Computed values

GGA-PBEsol predicts that tetragonal Bi$_2$Ga (I4/mmm, No. 139) has an average volume per atom of 26.5 A^3/atom.

HISS predicts that monoclinic ScLu$_2$Mg$_3$N$_3$O$_3$ (C2/m, No. 12) has an average volume per atom of 11.4 A^3/atom.

HSE06 hybrid DFT gives Sc4AsTe2Se2 (C2/m) an average volume per atom of 24.4 A^3/atom.

r2SCAN meta-GGA predicts that K2NiF4-type Ca2GeO4 (I4/mmm) has an average volume per atom of 11.7 A^3/atom. In the lab, Ca2GeO4 (Pnma) shows a volume of 14.46 Å³/atom (295 K, diffraction).

MACE-MPA-0 (machine-learned potential) predicts that orthorhombic CrIn$_2$TeO$_8$ (Cmmm, No. 65) has an average volume per atom of 12.2 A^3/atom.

DFT-LDA gives triclinic In$_2$KCsO$_2$ (P1, No. 1) an average volume per atom of 23.7 A^3/atom.

GGA-PBEsol gives trigonal Ta$_7$ZrC$_4$ (P3m1, No. 156) an average volume per atom of 13.9 A^3/atom.

GGA-PBEsol gives monoclinic Co$_5$Mn$_2$ (C2/m, No. 12) an average volume per atom of 10.3 A^3/atom.